Crystal, Symmetry, Case, experiment, Method, Remark, Result
Zr8Cu, #139, "(001) face, 4.2 Å film", -, r2SCAN+D3(BJ), -, average DOS within approximately ±0.2 eV of the Fermi level 0.984 states/eV per atom
Mo5B2P, #69, "C_B, 1 in 8", -, r²SCAN, -, lattice parameter along the a axis 8.486 angstrom; unit-cell edge length b 8.432 angstrom; lattice parameter c 11.02 angstrom; average distance from the dopant site to its nearest neighbor 2.295 angstrom; relative change in volume per atom -0.363 %
Ga3BAs4, #1, "As_Ga× (site 2 of 3), 32-atom cell, from the pure elements", -, LDA, doubtful: it includes the strain energy of another functional's geometry, ΔEf 2.13 eV
Zr2SSeTe2, Pm, "sheet, 4 layers", -, N12, -, average DOS within approximately ±0.2 eV of the Fermi level 0.194 states/eV per atom
MoO2, #160, "P_O (site 1 of 2), 1 in 24", -, rev-vdW-DF2, -, substitution energy E_sub 3.84 eV
Sc6SbAs3S2, #2, "N_i×, 36-atom cell, from the pure elements", -, GGA-PBEsol, -, ΔEf 0.66 eV
Mg3Hg2Se5, I-4m2, "(100) surface, 4.3 Å film", -, r2SCAN+rVV10, -, surface formation energy 0.41 J/m²
Sr3GeO5, I4/mcm, "Ga substituting for Ge, 1 in 4", -, PET-OMat-S (machine-learned potential), -, substitution energy E_sub 1.16 eV
KRbCoF6, #216, -, -, WC, "doubtful: the run may have ended in a false, metastable or unconverged electronic or spin state", net magnetic moment μ 0.47 Bohr magnetons per atom
KNaNb2O6, #6, "N_O (site 1 of 6), 1 in 24", -, SevenNet-0 (machine-learned potential), -, substitution energy E_sub 4.65 eV
PbSn3S4, Pm, -, -, r2SCAN+rVV10, -, volume per atom 24.6 Å3/atom
Zr4Zn2S, #12, "(100) face, 4.4 Å film", -, vdW-DF3-opt2, doubtful: it includes the strain energy of another functional's geometry, surface formation energy 1.90 J/m²
Yb2OS2, #14, "(010) face, 10.0 Å film", -, r2SCAN+D4, doubtful: it includes the strain energy of another functional's geometry, surface formation energy 1.40 J/m²
V, Im-3m, "(11-20) surface, 10.7 Å film", "V (bcc, Im-3m): mean surface energy = 2.5 J/m²", MEAM (force field), -, surface formation energy 2.61 J/m²
TlNiGaF6, #149, "(11-20) face, 10.4 Å film", -, HSE, -, ionisation energy 8.35 eV
Zr5Cu3, #123, "V_Zr× (site 1 of 3), 32-atom cell, Zr-rich", -, r²SCAN, -, ΔEf 2.04 eV
Fe12CoGe3, #221, "Ge_Fe× (site 1 of 3), 32-atom cell, from the pure elements", -, GGA-PBEsol, -, ΔEf -0.78 eV
Sc2CoIn, #123, "(110) face, 8.9 Å film", -, vdW-DF2, doubtful: it includes the strain energy of another functional's geometry, surface formation energy 1.04 J/m²
YBr3, -, "neutral Y vacancy in a sheet, 32-atom cell", -, LDA, -, ionisation energy 6.95 eV
LuSi, P21/m, -, "LuSi (Cmcm): band gap = 0 eV (metallic, no gap)", r2SCAN+SOC, -, calculated band gap 0.00 eV
Ti2MnFeRh2Al2, #115, "Fe_Mn×, 32-atom cell", -, r2SCAN+rVV10, doubtful, average DOS within approximately ±0.4 eV of the Fermi level 0.251 states/eV per atom; spin polarisation near the Fermi level -15.32 %; total spin magnetic moment of the cell 2.986 μ_B; maximum local spin moment 3.569 μ_B
Au8In2Ge, Immm, "(001) surface, 11.8 Å film", -, GGA-PBEsol, doubtful, average DOS within approximately ±0.2 eV of the Fermi level 0.427 states/eV per atom
ZrInSb2, #38, "Zr_Sb× (5-fold site), 24-atom cell", -, GGA-PBEsol, -, average DOS within approximately ±0.4 eV of the Fermi level 0.479 states/eV per atom
Rh2CoAl3, #123, -, -, HISS, -, net magnetic moment μ 0.15 Bohr magnetons per atom
Al2TeSe4, #87, -, -, sX-LDA, -, calculated band gap 1.93 eV
Co2AlSi2, #164, "Zn_Co, 1 in 12", -, r²SCAN, -, average DOS within approximately ±0.4 eV of the Fermi level 0.228 states/eV per atom
Sc3Ru2Co, -, "film with its surfaces parallel to the (110) planes, about 9 Å thick ({110} on the underlying cubic axes)", -, GGA-PBEsol, -, lattice parameter along the a axis 4.443 angstrom; unit-cell edge length b 9.381 angstrom; average nearest-neighbor distance 2.623 angstrom; vertical height h between the lowest and highest atoms 6.641 angstrom
chalcopyrite CuGaTe2, -, -, band gap = 1.24 eV (at about 300 K), HSEsol, -, calculated width of the largest electronic gap close to EF 1.469 eV; calculated energy gap between occupied and unoccupied states 1.469 eV
TiMnSb, #62, "(001) face, 11.7 Å film", -, BLYP, doubtful, work function Φ 3.60 eV
YbNi4Au, #216, "V_Yb×, 24-atom cell", -, r²SCAN, doubtful; 4f moments left out, total spin magnetic moment of the cell 9.616 μ_B
LaIr2PdAl4, #166, "(10-10) face, 3.7 Å film", -, r²SCAN, doubtful, average DOS within approximately ±0.2 eV of the Fermi level 0.515 states/eV per atom
FrMnBr3, P63/mmc, "(10-10) surface, 6.6 Å film", -, HSE12s, not the ground state, calculated band gap 4.68 eV